First-principles data

ScIn2N3 (P-3m1) / SevenNet-0 (machine-learned potential) / ΔH_f -0.5 eV per atom
Lu3CuO6 (P-1), +2% uniaxial strain along [100] / DFT-HSE06 (remark: without LO-TO splitting) / highest-frequency Γ mode without LO–TO splitting 654 cm⁻¹
α-Ti, -1% uniaxial deformation along [11-20] / DFT-r2SCAN (remark: without LO-TO splitting) / highest-frequency Γ mode without LO–TO splitting 169 cm⁻¹
ZrTi3Si2Ge2 (Pm) / DFT (LDA) (remark: doubtful: it includes the strain energy of another functional's geometry) / ΔH_f -0.8 eV per atom
Ag2Li2ZrO4 (C2/m) / DFT-r2SCAN / V/N 12 Å³/atom
MnCo2Sn (Fm-3m), (001) in-plane biaxial strain of +3% / DFT-HSE06 (remark: doubtful; without LO-TO splitting) / highest-frequency Γ mode without LO–TO splitting 214 cm⁻¹
MgSn (P-6m2), on the lattice of InSn / DFT-r2SCAN / density of electronic states g(E) within roughly 0.2 eV on either side of the Fermi level 0.467 states/eV per atom / Drude plasma energy ħω_p averaged over directions 9.423 eV / basal-plane Drude plasma energy ħω_p 9.280 eV / c-axis unscreened plasma energy 9.704 eV / directionally averaged resistivity–mean free path product 8.081 10⁻¹⁶ Ω m² / ab-plane ρ × λ 8.529 10⁻¹⁶ Ω m²
WPtS2Se2 (C2/m) / r²SCAN+rVV10 / minimum optical phonon frequency ω_min at the Γ point (imaginary modes negative) -35.93 cm⁻¹
GdVO4 (P4/nbm), -2% uniaxial deformation along [110] / DFT-PBEsol / largest single-site spin moment (m_max) 6.880 μB / energy difference ΔE with respect to the unstrained lattice 2.112 meV atom⁻¹ / uniaxial stress (+ tensile, − compressive) -2.868 GPa
Ca4N2ClI (P-6m2), -1% uniaxial deformation along [11-20] / DFT-HSE06 / minimum optical phonon frequency ω_min at the Γ point (imaginary modes negative) 59.90 cm⁻¹
wolframite-type MgWO4 (P2/c), +2% biaxial strain in the (001) plane / SCAN+rVV10 / computed E_g (direct) 3.756 eV; vs measured: unstrained MgWO4 (wolframite, monoclinic, P2/c): band gap = 4.06 eV
anti-Ruddlesden-Popper Ba4Bi2O / MACE-MPA-0 (machine-learned potential) / V/N 38 Å³/atom
ZrGe (F-43m) / DFT-r2SCAN / mass density 4.743 g/cm3 / mean NN distance 2.651 Å / lattice parameter along the a axis 6.122 Å / smallest separation between any zirconium atom and another atom 2.651 Å
Ga2Al5P4Bi3 (R3m) / PET-MAD-S 1.6 (machine-learned potential) / elastic modulus C44 29.47 GPa / ν_H 0.271 / aggregate compressional wave velocity V_P 4.587 km s⁻¹ / transverse sound velocity v_t of the polycrystalline aggregate 2.569 km s⁻¹ / θ_D^el 291.1 K
Zn2SSe (Cm) / DFT-r2SCAN / V/N 21 Å³/atom
LaY2ZrO (P4/mmm) / SevenNet-0 (machine-learned potential) (remark: doubtful: it relaxed to a cell whose proportions differ from the given one's by over 8%) / minimum optical phonon frequency ω_min at the Γ point (imaginary modes negative) -262.3 cm⁻¹
Mg2CuAu4 (I4/mmm) / DFT-PBEsol (remark: without LO-TO splitting) / highest-frequency Γ mode without LO–TO splitting 286 cm⁻¹
Ti2Ni (I4/mmm) / MACE-MPA-0 (machine-learned potential) / ΔH_f -0.3 eV per atom; vs measured: Ti2Ni (Fd-3m): formation enthalpy = -20 kcal/mol (298 K)
KMg4Sb3 (R-3m) / DFT-PBEsol / V/N 30 Å³/atom
La2Au2S5O (P1) / DFT-r2SCAN / mass density 6.171 g/cm3 / mean NN distance 2.347 Å / lattice parameter along the a axis 4.307 Å / lattice parameter b 7.353 Å / lattice parameter c 7.482 Å / average O nearest-neighbor distance 2.145 Å
Ir2Si (I4/mmm), keeping the Pt2Si lattice / HSEsol / minimum optical phonon frequency ω_min at the Γ point (imaginary modes negative) 110.3 cm⁻¹
CuGa3Bi2Se2 (P-4m2) / PBEsol+D3(BJ) / ΔH_f -0.1 eV per atom
NbW3Mo2C3 (P3m1) / WC (remark: doubtful: it includes the strain energy of another functional's geometry) / ΔH_f -0.2 eV per atom
ZnIn2Se4 (P-42m), (001) in-plane biaxial strain of -2% / DFT-HSE06 (remark: without LO-TO splitting) / highest-frequency Γ mode without LO–TO splitting 223 cm⁻¹